Calculated properties

Li2TiF6 (lithium hexafluorotitanate) (P4_2/mnm, No. 136), (001) surface plane, 4.5 Å film
functional: DFT (LDA)
calculated lowest direct band-gap energy E_dir: 4.923 eV

HgCdRb2F6 (Fm-3m, No. 225)
functional: DFT-PBEsol
remark: doubtful
direction-averaged hole mass m_h (harmonic mean): 0.921 mₑ

ZrSeTe (P3m1)
functional: DFT (LDA)
DOS near E_F (about ±0.4 eV): 0.268 states/eV per atom

rock-salt LaTe (Fm-3m), (110) surface, 13.6 Å film
functional: WC
remark: doubtful: it includes the strain energy of another functional's geometry
surface energy: 0.8 J/m²

ScAuGe (F-43m), (110) surface, 8.9 Å film
functional: optB88-vdW
calculated band gap E_g: 0.0 eV

Mo (molybdenum), (111) surface plane, 7.3 Å film
functional: LDA (VWN)
calculated band gap E_g: 0.0 eV
experimental value: bulk Mo (Im-3m): band gap 0 eV (a metal, no gap)

tetragonal germanium dioxide
functional: DFT-PBEsol
calculated largest gap near E_F: 1.430 eV
calculated energy gap between occupied and unoccupied states: 1.430 eV
experimental value: band gap 4.6 eV (rutile, single crystal, spectroscopic ellipsometry)

ordered Hf0.5Zr0.5O2 (P2_1/c, No. 14)
functional: DFT (LDA)
remark: doubtful
electron band mass: 0.73 mₑ